Lattice thermal conductivity at 300 K: theory against experiment

zircon (ZrSiO4): lab: 0.05 W/(cm K), or 5 W/(m K) (thermal conductivity, zircon, ceramic) | calculated: Slack's formula on r2SCAN's elastic constants 15.5 W/(m K); Boltzmann equation in the hybrid HSE06 20.84 W/(m K); r2SCAN meta-GGA 22.19 W/(m K); DFT (PBEsol) 20.96 W/(m K); Boltzmann equation in r2SCAN 21.52 W/(m K); Boltzmann equation in PET-MAD, on a structure that the potential relaxed and DFT didn't, by the Boltzmann equation in a learned potential 23.39 W/(m K); PET-OMat-S+D3(BJ) (machine-learned potential) 19.36 W/(m K); PET-MAD-S 1.6+D3(BJ) (machine-learned potential) 23.42 W/(m K)
α-GeSe (Pnma): lab: 1.57 W/(m K) (thermal conductivity, polycrystal, 94% dense, 300 K, laser flash); 2.2 W/(m K) (thermal conductivity, polycrystal, 300 K); 2.5 W/(m K) (thermal conductivity, 300 K); 1.8 W/(m K) (thermal conductivity, polycrystal, 300 K) | calculated: r2SCAN+rVV10 4.7 W/(m K); Boltzmann equation in r2SCAN+rVV10 4.68 W/(m K); Boltzmann equation in PET-OMAD, on a structure that the potential relaxed and DFT didn't, by the Boltzmann equation in a learned potential 2.27 W/(m K); Boltzmann equation in r2SCAN+D4 4.88 W/(m K)
bunsenite (NiO): lab: 30 W/(m K) (thermal conductivity, 300 K) | calculated: r2SCAN+U 42 W/(m K)
Al2SiO4F2 (Pnma): lab: 23.4 W/(m K) (thermal conductivity, topaz, 273 K, natural mineral) | calculated: r2SCAN meta-GGA 25 W/(m K); Boltzmann equation in r2SCAN 24.94 W/(m K)
rhombohedral InSe: lab: 0.76 W/(m K) (thermal conductivity, along c, 295 K, time-domain thermoreflectance); 10.42 W/(m K) (thermal conductivity, γ, in the basal plane); 8.5 W/(m K) (thermal conductivity, in the basal plane, 295 K, beam-offset time-domain thermoreflectance); 1.74 W/(m K) (thermal conductivity, γ, along c) | calculated: PET-OMat-S+D3(BJ) (machine-learned potential) 6.681 W/(m K); r2SCAN+rVV10 8.2 W/(m K); PET-OMAD-S+D3(BJ) (machine-learned potential) 5.581 W/(m K); r2SCAN+D3(BJ) 8.724 W/(m K); rev-vdW-DF2 6.685 W/(m K); PET-MAD-S 1.6+D3(BJ) (machine-learned potential) 8.894 W/(m K); Boltzmann equation in r2SCAN+rVV10 8.17 W/(m K)
SnSe (Pnma): lab: 0.02 W/(cm K), or 2 W/(m K) (thermal conductivity, orthorhombic distorted rock salt, 300 K) | calculated: Boltzmann equation in r2SCAN+rVV10 1.75 W/(m K)
YVO4 (I41/amd): lab: 7 W/(m K) (thermal conductivity, single crystal, along a, undoped, approximate literature average); 12.1 W/(m K) (thermal conductivity, along c, 295 K, quasi-one-dimensional flash method); 9.5 W/(m K) (thermal conductivity, single crystal, along c, undoped, approximate literature average); 8.9 W/(m K) (thermal conductivity, in the basal plane, 295 K, quasi-one-dimensional flash method) | calculated: Boltzmann equation in PET-OMat (on a structure that the potential relaxed and DFT didn't), by the Boltzmann equation in a learned potential 7 W/(m K); Boltzmann equation in PET-MAD, on a structure that the potential relaxed and DFT didn't, by the Boltzmann equation in a learned potential 9.21 W/(m K)
aragonite CaCO3: lab: 2.3 W/(m K) (thermal conductivity, aragonite, 298 K, average of literature measurements, mostly 20-35 C); 2.23 W/(m K) (thermal conductivity, aragonite, polycrystal, 298 K) | calculated: Boltzmann equation in PET-MAD, on a structure that the potential relaxed and DFT didn't, by the Boltzmann equation in a learned potential 2.05 W/(m K); Boltzmann equation in r2SCAN 2.45 W/(m K)
CaZn2P2 (P-3m1): lab: 3.3 W/(m K) (thermal conductivity, 295 K, experimental lattice thermal conductivity) | calculated: Boltzmann equation in PET-MAD, on a structure that the potential relaxed and DFT didn't, by the Boltzmann equation in a learned potential 6.58 W/(m K)
zinc-blende GaP: lab: 75.2 W/(m K) (thermal conductivity, cubic, 298 K); 0.77 W/(cm K), or 77 W/(m K) (thermal conductivity, 300 K, n-type); 110 W/(m K) (thermal conductivity, 298 K, undoped) | calculated: Slack's formula on r2SCAN's elastic constants 43.1 W/(m K); Boltzmann equation in the hybrid HSE06+D3, by the Boltzmann equation in HSE06 127.2 W/(m K); PET-OMAD-S (machine-learned potential) 98.25 W/(m K); PET-MAD-S 1.6 (machine-learned potential) 95.47 W/(m K); Boltzmann equation in r2SCAN+rVV10 106.6 W/(m K); r2SCAN meta-GGA 102.9 W/(m K); DFT (PBEsol) 102.3 W/(m K); Boltzmann equation in the hybrid HSE06 106.4 W/(m K)
LuAlO3 (Pnma): lab: 11 W/(m K) (thermal conductivity, perovskite, single crystal, undoped, approximate literature average) | calculated: Boltzmann equation in PET-MAD, on a structure that the potential relaxed and DFT didn't, by the Boltzmann equation in a learned potential 10.34 W/(m K)
wurtzite BeO (P63mc): lab: 209 W/(m K) (thermal conductivity, 311 K); 240 W/(m K) (thermal conductivity, substrate ceramic); 2.5 W/(cm K), or 250 W/(m K) (thermal conductivity, approximate); 260 W/(m K) (thermal conductivity, ceramic, 293 K) | calculated: PET-OMAD-S (machine-learned potential) 336.3 W/(m K); Boltzmann equation in the hybrid HSE06, by the Boltzmann equation in HSE06 388.9 W/(m K); Boltzmann equation in the hybrid HSE06 388.9 W/(m K); DFT (PBEsol) 366 W/(m K); PET-OMat-S+D3(BJ) (machine-learned potential) 353.8 W/(m K); PET-OMat-S (machine-learned potential) 297.5 W/(m K); Slack's formula on r2SCAN's elastic constants 129.9 W/(m K); r2SCAN meta-GGA 353.9 W/(m K)